Calculated properties

Task: estimate the DFT (LDA) result for In7BP6As2 [Pm].
Answer: atomic volume 23 Å^3/atom

Task: estimate the DFT (PBEsol) result for Ti₄PtNi₃Si₄ [Pm] (-2.4% biaxial strain parallel to (001)).
Answer: atomic volume 13 Å^3/atom

Task: estimate the DFT (PBEsol) result for Sc5InN6 [Cmmm] (-3% biaxial strain in the (001) plane).
Answer: atomic volume 11 Å^3/atom

Q: What does DFT (r2SCAN) give for TiVP₂ [Imm2] (+2.4% biaxial strain parallel to (010))?
A: The atomic volume is 15 Å^3/atom.

Task: estimate the DFT (PBE) result for NaCrN2 [I-42d].
Answer: atomic volume 14 Å^3/atom

Q: What does PET-OMat-S (machine-learned potential) give for PbGeBr₄ [C2/m]?
A: The atomic volume is 31 Å^3/atom.

Task: estimate the PET-MAD-S 1.6 (machine-learned potential) result for Hf₃Zr₃TiN₇ [I4mm] (-1.2% biaxial strain parallel to (100)).
Answer: atomic volume 11 Å^3/atom

Q: What does DFT (PBEsol) give for Nb₂SiC [P4/mmm]?
A: The atomic volume is 14 Å^3/atom.

Q: What does DFT (PBEsol) give for Pb₃HfNb₂O₉ [Cmmm] (-2% biaxial strain parallel to (001))?
A: The atomic volume is 13 Å^3/atom.

Q: What does r²SCAN+D3(BJ) give for MgSnO₂ [Imma] (under uniaxial strain of -2.4% in the [010] direction)?
A: The atomic volume is 16 Å^3/atom.

Task: estimate the DFT (LDA) result for Ba2AgAuBi2 [P-6m2] (-1% uniaxial strain along [0001]).
Answer: atomic volume 30 Å^3/atom

Task: estimate the DFT (LDA) result for ordered AlAs₀.₅Sb₀.₅ [P3m1].
Answer: atomic volume 26 Å^3/atom

Task: estimate the PET-MAD-S 1.6+D3(BJ) (machine-learned potential) result for ScInAlN₃ [Cc].
Answer: atomic volume 13 Å^3/atom

Q: What does PET-MAD-S 1.6 (machine-learned potential) give for ordered Sn₀.₅Ge₀.₅ [P6₃/mmc]?
A: The atomic volume is 25 Å^3/atom.

Task: estimate the CHGNet 0.3.0 (machine-learned potential) result for TiVO₄ [Cmmm].
Answer: atomic volume 11 Å^3/atom

When NaMgAs (P4/nmm) at ambient pressure is measured, the volume is 23.18 Å³/atom (diffraction).
Q: What does DFT (PBE) give for NaMgAs [P4/nmm] (at 1 GPa)?
A: The atomic volume is 23 Å^3/atom.